compound; space group; case; method; remark; result; experiment
InAl₂NAs₂; No. 119; -; SevenNet-0 (machine-learned potential); -; "VRH shear modulus G 13.95 GPa; aggregate Young's modulus Y (VRH) 39.62 GPa; elastic stiffness c11 122.3 GPa; elastic stiffness c12 78.31 GPa; elastic stiffness c13 71.18 GPa; elastic stiffness c33 82.48 GPa"; -
Mg₃Zn₅S₅Te₃; No. 156; -; PET-OMat-S (machine-learned potential); without LO-TO splitting; highest phonon wavenumber at q = 0 (without LO–TO splitting) 364 cm-1; -
TiNi₂Si; No. 194; -; PET-OMat-S (machine-learned potential); -; volume 12.6 A^3/atom; -
RbTaO₃; No. 148; -; DD-RSH-CAM; -; computed lowest direct band-gap energy E_dir 7.938 eV; -
orthorhombic Ba₂In₂O₅; -; +2.4% [100] uniaxial strain, lateral dimensions fixed; HSE06; -; computed lowest direct band-gap energy E_dir 2.084 eV; Ba2In2O5 (Ima2): optical gap 2.94 eV (at an unstated temperature, by diffuse reflectance spectroscopy, on a polycrystal)
Zn₄SSeTe₂; No. 38; -; OFR2; -; ΔE_f -0.62 eV/atom; -
Ba₃As₂; No. 164; -; GGA-PBEsol; doubtful: the gap is so narrow that the bands may be crossed or inverted; computed lowest direct band-gap energy E_dir 0.310 eV; -
LaHgHfBi₃; No. 11; -; optB86b-vdW; -; electronic density of states near the Fermi level (within about 0.4 eV) 0.403 states/eV per atom; -
Sc2ZrIn; P4/mmm; +2% biaxial strain in the (001) plane; r²SCAN; -; "cell length a 3.410 Å; unit cell dimension c 8.040 Å; density ρ 5.256 g/cm3; average nearest-neighbour interatomic distance 3.119 Å; shortest Sc–neighbor distance in the first coordination shell 3.098 Å; d_max from Sc to its first coordination shell 3.410 Å"; -
CdPb3Se3Te; R3m; -; r²SCAN; without LO-TO splitting; highest phonon wavenumber at q = 0 (without LO–TO splitting) 175 cm-1; -
stannite-type Cu₂HgSnS₄; -; under biaxial strain of +1.5% in the (001) plane, other dimensions fixed; r²SCAN; -; "average nearest-neighbour interatomic distance 2.383 Å; shortest S–neighbor distance in the first coordination shell 2.334 Å; d_max from S to its first coordination shell 2.598 Å"; -
Al₄P₃As; No. 160; (0001) biaxial strain, ε = -0.5%; PET-OMat-S (machine-learned potential); -; "strain-induced change in total energy 0.590 meV/atom; average in-plane stress (tensile positive) -0.888 GPa"; -
Cs₂ZnH₄; No. 139; -; AM05; -; computed lowest direct band-gap energy E_dir 1.770 eV; -
SiO2; C2; -2.4% biaxial strain in the (010) plane; non-SCC DFTB (tight binding); without LO-TO splitting; highest phonon wavenumber at q = 0 (without LO–TO splitting) 1190 cm-1; unstrained SiO2 (rutile (stishovite), P42/mnm): highest zone-centre phonon 967 cm⁻¹ (Raman scattering)
SiSn; No. 186; (0001) biaxial strain, ε = +2%; LDA; -; "strain-induced change in total energy 9.155 meV/atom; average in-plane stress (tensile positive) 2.602 GPa"; -
Cd₄SSe₂Te; No. 115; under 2 GPa pressure; PET-OMAD-S (machine-learned potential); -; volume 27.6 A^3/atom; -
Mg2ScNbO6; C2/m; -; r²SCAN; -; "density ρ 4.204 g/cm3; average nearest-neighbour interatomic distance 1.994 Å; cell length a 9.300 Å; b-axis lattice constant 5.574 Å; unit cell dimension c 5.172 Å; interaxial angle β in the conventional cell 123.7 degrees"; -
TiPtHg; No. 129; sheared by +2.4% between the [100] and [001] axes; r²SCAN; without LO-TO splitting; highest phonon wavenumber at q = 0 (without LO–TO splitting) 258 cm-1; -
Cs₂SrZn₂SeS₃; No. 8; -; HSE06; doubtful: it includes the strain energy of another functional's geometry; formation energy referenced to the C2/m phases of Cs₂SrZn₂Se₄ and Cs₂SrZn₂S₄ -0.872 meV/atom; -
PdIn₂; No. 166; -; LDA; doubtful: it includes the strain energy of another functional's geometry; ΔE_f -0.23 eV/atom; -
Li2AgAsS4; I-42m; -; PET-MAD-S 1.6 (machine-learned potential); -; ΔE_f -0.71 eV/atom; -
Mg3AsBr3; Pm; -; r²SCAN; -; "density ρ 2.956 g/cm3; average nearest-neighbour interatomic distance 2.549 Å; cell length a 6.892 Å; b-axis lattice constant 4.333 Å; unit cell dimension c 7.291 Å; interaxial angle β in the conventional cell 90.13 degrees"; -
MgYAlGe₂; No. 156; -; r²SCAN; doubtful; "c-axis Drude plasma frequency 1.323 eV; ρ × λ parallel to the c axis 156.6 10⁻¹⁶ Ω m²"; -
BaSr₂Ga₃Sn₃H₃; No. 146; -; GGA-PBEsol; -; incompressibility 43 GPa; -
SrMg₂Zn₂; No. 139; -; MS-B86bl; -; volume 24.7 A^3/atom; -
LiTiPdAl; No. 216; -; mTASK; -; computed band gap 1.21 eV; -
Ca₄PdZn; No. 123; -; r²SCAN; -; "basal-plane resistivity due to electron-phonon scattering at 300 K 19.96 μΩ cm; ρ_ph(300 K) along c 11.15 μΩ cm; electron-phonon coupling strength λ 0.209; mean free path l_e of conduction electrons at 300 K 13.40 nm"; -
LiZn₂GaSe₄; No. 121; -; HSE06; -; average electron effective mass 0.18 m₀; -
CsRbAu₂H₆; No. 119; -; HSE06+BSE; -; "lowest direct exciton binding energy 0.518 eV; E_X (lowest bright state) 3.007 eV; RI at 589 nm (incl. excitons) 2.588"; -
fluorite-type CrO₂; No. 225; -; PET-OMat-S (machine-learned potential); -; volume 9.1 A^3/atom; CrO2 (P42/mnm): volume 9.50 Å³/atom (diffraction)
Pt₇Ni₂; No. 162; under 7.5 GPa pressure; PBEsol+SOC; -; net magnetization 0.29 Bohr magnetons per atom; -
NbReSSe₃; No. 156; -; r²SCAN+rVV10; doubtful: it includes the strain energy of another functional's geometry; ΔE_f -0.67 eV/atom; -